Calculated properties

- In5AlP6 (space group P3m1): r2SCAN+rVV10 volume 24.6 Å³/atom
- LiRuF6 (space group P312), +1% biaxial strain in the (11-20) plane: HSE06 a-axis lattice constant 4.984 Å, c 4.703 Å, mass density 3.674 g/cm3, mean distance to the closest neighbouring atom 1.886 Å, distance from ruthenium to the closest atom in its first coordination shell 1.856 Å, longest Ru bond length in the first coordination shell 1.857 Å
- ordered Ga0.5Al0.5P (space group R3m): HSE06 (remark: doubtful: it includes the strain energy of another functional's geometry) E_form -0.62 eV atom⁻¹
- RuAgCu2 (space group Pmm2): mBEEF near-Fermi-level density of states (DOS, window half-width ≈ 0.2 eV) 0.505 states/eV per atom, average Fermi velocity 4.414 10⁵ m/s
- RbK4AuP2 (space group R-3m): r²SCAN calculated E_g (direct) 1.655 eV
- β-cristobalite SiO2 (space group I-42d), +4.5% biaxial strain in the (110) plane, other dimensions held: r²SCAN (remark: without LO-TO splitting) highest phonon wavenumber at q = 0 (without LO–TO splitting) 1152 1/cm [observed: unstrained SiO2 (rutile (stishovite), P42/mnm): highest zone-centre phonon = 967 cm⁻¹ (Raman scattering)]
- Al6NP5 (space group P3m1): r2SCAN-L average electron effective mass 0.29 m₀
- KNa2Cu3P2 (space group R-3m): r²SCAN a-axis lattice constant 5.264 Å, c 19.45 Å, mass density 3.605 g/cm3, mean distance to the closest neighbouring atom 2.584 Å